Within PBEsol, Ca8AuBi5 (I-4) is found to have a compression modulus of 37 GPa.
Substitutional Nb on the S site (Nb_S) in BaMgS2O8 (R-3) (1 in every 8 substituted) was studied in PBEsol, where its total spin moment ms of the cell equals 1 μB and its maximum local spin moment equals 0.174 μB.
A sheet of NbS2F2 (P-1) (2 layers) was studied in PET-MAD-S 1.6+D3(BJ) (machine-learned potential), where its cleaving energy equals 0.33 J/m2.
Within HISS, the (010) facet of KNaPdS2 (Cmc21) (film 5.5 angstroms in thickness) is found to have an ionisation energy of 3.80 eV.
The (100) facet of InAl4N5 (I-4) (film 10.6 angstroms in thickness) was studied in HISS, where its calculated bandgap equals 2.58 eV. Experiment gives Al0.8In0.2N (alloy, P63mc) a band gap of 4.44 eV (film, in the basal plane, 300 K, spectroscopic ellipsometry).
Within PBEsol, a neutral interstitial H atom (H_i) in CaCoS2O8 (C2/m) (36 atoms per supercell) is found to have a total spin moment ms of the cell of 8 μB and a maximum local spin moment of 2.356 μB.
Within PBEsol, MnRh3Ga2 (P-3m1) (remark: without LO-TO splitting) is found to have a highest phonon wavenumber at q = 0 (without LO–TO splitting) of 253 cm⁻¹.
A neutral Nb vacancy (V_Nb) in NbCuIn2 (P4/mmm) (relative to the pure elements, supercell of 32 atoms) was studied in PBEsol, where its defect formation enthalpy ΔHf equals 0.36 eV.